First-principles data

compound	symmetry	case	functional	remark	result	measured
BaRh2AsP	I4mm	-	PBEsol	-	heat of formation -0.91 eV/atom	-
lautite (CuAsS)	-	(010)-oriented surface, slab thickness = 5.6 Å	r2SCAN	doubtful: it includes the strain energy of another functional's geometry	surface energy per unit area 0.53 J/m²	-
(100) Ti2PtPdSi2 surface	Pmn2_1	slab thickness = 7.6 Å	r2SCAN	-	vacuum work function 4.56 eV	-
(001) RhCo surface	C2/m	slab thickness = 11.8 Å	PBEsol	-	vacuum work function 4.94 eV	-
CuPt-ordered InAlP2	R3m	Ge substituting for P (next to 1 Al and 3 In), under -2.4% of biaxial strain in the (0001) plane ({111} on the underlying cubic axes), 25% Ge	HSE06	-	computed occupied-unoccupied gap 0.000 eV	-
hexagonal MnFeP	P-62m	-	r2SCAN	-	atomic volume 11.5 A^3/atom	-
RuIr	P-3m1	(0001) surface, 8.6 Å film	PBE	-	computed band gap 0.00 eV	-
(100) Ruddlesden–Popper KLaTiO4 surface	-	slab thickness = 9.5 Å	HSE06	-	computed band gap 4.09 eV	bulk KLaTiO4 (P4/nmm): band gap 4.09 eV (powder)